Simulation summary

Task: estimate the r2SCAN result for BaCuZn₂ (Cmcm) (+2% (100) biaxial strain).
Answer: longest Ba bond length in the first coordination shell 3.232 Å and out-of-plane strain normal to (100) -1.373 %

Q: What does PBEsol give for FeB-type MnB (+1.5% (010) biaxial strain)?
A: The density of states N(E) averaged over approximately EF ± 0.2 eV is 0.588 states/eV per atom, the spin polarization ratio near the Fermi energy is 35.87 %, the largest local spin magnetic moment μ_spin is 1.853 μB, the strain energy Es is 5.079 meV/atom and the average of the two in-plane principal stresses (tension taken as positive) is 7.463 GPa.

Q: What does MVS give for HfTaTeSSe₂ (Pm) (-1.2% (001) biaxial strain)?
A: The density of states N(E) averaged over approximately EF ± 0.4 eV is 0.398 states/eV per atom.

Measurements on unstrained TaPd3 (I4/mmm) find a volume of 15.01 Å³/atom (diffraction).
Task: estimate the EAM (force field) result for D022 TaPd₃ (+2.4% uniaxial strain parallel to [100]).
Answer: atomic volume 15.7 Å³ per atom

Task: estimate the LDA result for CaHOBr (P6₃mc).
Answer: effective mass of electrons 0.34 m_e

Q: What does PBEsol give for MgLaScO₄ (Aem2) (fixed MgLaLuO₄ cell)?
A: The calculated Eg (direct) is 3.381 eV.

Q: What does optB88-vdW give for La3Te4 (R-3m) (on the lattice of La3Se4)?
A: The density of states N(E) averaged over approximately EF ± 0.2 eV is 0.320 states/eV per atom.

Q: What does HSE06 give for HgPbF6 (R-3) (remark: doubtful: it relaxed to a cell whose proportions differ from the given one's by over 8%)?
A: The calculated bandgap energy is 2.96 eV.